* IrAuS4 in P2/m, no. 10, +2.25% (001) biaxial strain: r2SCAN meta-GGA (remark: doubtful) hole mass (harmonic mean over directions) 0.836 m_e
* TiO2 in P63/mmc, no. 194: r2SCAN meta-GGA electron effective mass 1.03 m_e [measured: TiO2 (anatase, I41/amd): electron mass = 1 m_e (smallest effective mass, slightly oxygen-deficient)]
* Ba2Cu2Cd2S5 in C2/m, no. 12: r2SCAN+D3(BJ)-ATM calculated smallest direct gap 1.562 eV [measured: band gap = 2.21 eV (UV-vis diffuse reflectance)]
* Ba4Zr3TiO12 in P4/mmm, at 4 GPa: r2SCAN+rVV10 (remark: doubtful) hole mass (harmonic mean over directions) 1.440 m_e
* Ba2CaSeO6 in Fm-3m, no. 225: MACE-MPA-0 (machine-learned potential) bulk modulus 97 GPa
* Ta5WSi8 in Amm2: PET-OMAD-S (machine-learned potential) formation energy -0.42 eV/atom
* MgAl2O4 spinel: r2SCANh calculated band gap 7.10 eV
* Fe2Co3Pt2Ni in Amm2, no. 38: DFT (PBEsol) density of states within about 0.2 eV of the Fermi level 0.947 states/eV per atom, spin polarisation near the Fermi level -60.41 %, largest spin moment on one atom 2.697 μB
* Hf2Ge in I4/mcm, -0.8% biaxial strain in the (110) plane: HSE06 hybrid DFT calculated band gap 0.00 eV [measured: unstrained Hf2Ge (I4/mcm): band gap = 0 eV (metallic, no gap)]
* Mg2Co2Pb in P4/mbm: DFT-LDA (remark: doubtful: it includes the strain energy of another functional's geometry) formation energy 0.11 eV/atom
* Ba2SnTiO6 in Fm-3m, no. 225: SCAN formation energy -3.01 eV/atom
* CO in Fm-3m, no. 225: RPA@r2SCAN (remark: doubtful: it includes the strain energy of another functional's geometry) formation energy 2.38 eV/atom
* AgCd2AlTe4 in I-42m, no. 121: DFT (PBEsol) (remark: without LO-TO splitting) highest zone-center phonon 297 cm-1
* Al2NbVO8 in Pmma, no. 51, +2.4% (001) biaxial strain: r2SCAN meta-GGA (remark: doubtful) electron effective mass 4.32 m_e
* Ga2Al5P7 in R3m, no. 160: GFN1-xTB (tight binding) volume 21.7 Å³/atom
* LaIn2BiSe4 in P2/m, no. 10, +2.4% (010) biaxial strain: SOGGA energy relative to the unstrained cell 6.172 meV/atom, mean in-plane stress, positive in tension 1.518 GPa
* Y2Sc2O in P4/mmm, no. 123, at 8 GPa: r2SCAN meta-GGA change in volume -9.502 %
* Cr3Si-type Mo3Pt: optPBE-vdW formation energy -0.11 eV/atom
* Ga7N2As3Sb2 in R3m, no. 160, at 0.5 GPa: r2SCAN meta-GGA volume 20.9 Å³/atom
* C8H20Cl4Se2Sn in P21/c, at 1 GPa: rVV10 calculated smallest direct gap 2.268 eV
* PbMgSe2 in Pmmn, no. 59: rev-vdW-DF2 electron effective mass 0.29 m_e
* PtS in P42/m, no. 84, [100], [001] shear strain component = +1.5%: r2SCAN meta-GGA calculated band gap 0.39 eV [measured: unstrained PtS (P42/mmc): optical gap = 0.8 eV (298 K)]
* TiAl2 in I41/amd, no. 141: r2SCAN meta-GGA formation energy -0.48 eV/atom
* PdCu2Al3 in P4/mmm, +0.8% biaxial strain in the (001) plane: EAM (force field) (remark: doubtful: it relaxed to a cell whose proportions differ from the given one's by over 8%) volume 15.4 Å³/atom
* Ta5C3P2 in R-3m, no. 166, -3% [0001] uniaxial strain: r2SCAN meta-GGA lattice constant a 3.268 Å, lattice constant c 41.47 Å, density 13.02 g/cm³, mean distance to the nearest neighbour 2.281 Å, shortest distance from P to its first shell of neighbours 2.518 Å, longest distance from P to its first shell of neighbours 2.533 Å
* Mn2Fe3Pt2Pd in Pmm2: r2SCAN meta-GGA (remark: not the ground state; doubtful: it relaxed to a cell whose proportions differ from the given one's by over 8%) volume 14.1 Å³/atom
* SnPo in F-43m, no. 216: DFT (PBEsol) formation energy 0.15 eV/atom
* tetragonal Bi4Ti3O12, at 2.5 GPa: r2SCAN meta-GGA lattice constant a 3.804 Å, lattice constant c 32.44 Å, density 8.290 g/cm³, mean distance to the nearest neighbour 2.031 Å, shortest distance from Bi to its first shell of neighbours 2.283 Å, longest distance from Bi to its first shell of neighbours 2.886 Å [measured: Bi4Ti3O12 (Aurivillius, I4/mmm) at ambient pressure: a = 3.866 Å; Bi4Ti3O12 (tetragonal, I4/mmm) at ambient pressure: density = 7.96 g/cm³]
* B1 CeN, +0.5% (111) biaxial strain: MACE-MPA-0 (machine-learned potential) energy relative to the unstrained cell 0.681 meV/atom, mean in-plane stress, positive in tension 1.357 GPa
* C15 ZrCo2, +1.5% (001) biaxial strain: HSE06 hybrid DFT calculated band gap 0.00 eV
* ordered Ba0.5Sr0.5GeSe2 in P2/m, no. 10, constrained to the BaSrSn2Se4 lattice: GLLB-SC (remark: doubtful) hole mass (harmonic mean over directions) 0.723 m_e
* Al4InGaP4As2 in Cm, no. 8, +3% [001] uniaxial strain: DFT (PBEsol) calculated smallest direct gap 1.408 eV